CaAl2P2 in R-3m | HSE06 | computed E_gap: 0.80 eV
AsCrP2Rb4 in I4/m | r2SCAN+rVV10 | volume per atom: 31.2 A^3/atom
ILaO in P4/nmm | HSE06 | computed E_gap: 4.58 eV; vs measured: band gap 4.82 eV (powder, diffuse reflectance)
lithium vanadium fluoride (LiV2F6) in P312 | r2SCAN+U | maximum magnetic moment on an individual atom: 2.20 μB | saturation magnetisation μ_0M_s: 0.59 T | E(lowest non-FM order) − E(FM): 9 meV per magnetic atom
rubidium silver oxide (RbAgO) in I4/mmm | r2SCAN+rVV10 | E_f: -0.86 eV/atom
rubidium aluminum fluoride (Rb2AlF5) in P4/mmm | r2SCAN | mass density: 3.37 g cm⁻³ | decomposition energy (negative if stable): -7 meV/atom | cohesive energy: 4.70 eV/atom
Ba2O9Po3Ra in P-3m1 | HSE06 | E_f: -1.72 eV/atom
potassium bismuth fluoride (KBiF6) in P4_2/mcm | HSE06 | computed E_g^dir: 5.36 eV
MnGe5As2 in P3m1 | r2SCAN | maximum magnetic moment on an individual atom: 3.81 μB | saturation magnetisation μ_0M_s: 0.00 T | magnitude of the spin polarisation of the Fermi-level density of states: 0.0 % | E(lowest non-FM order) − E(FM): -263 meV per magnetic atom
sodium zinc antimonide (NaZnSb) in P4/nmm | PBE | E_f: -0.31 eV/atom
Ni3S4 in Fd-3m | PBE | computed E_gap: 0.00 eV
manganese silicide (Mn4Si) in Immm | r2SCAN | volume per atom: 13.3 A^3/atom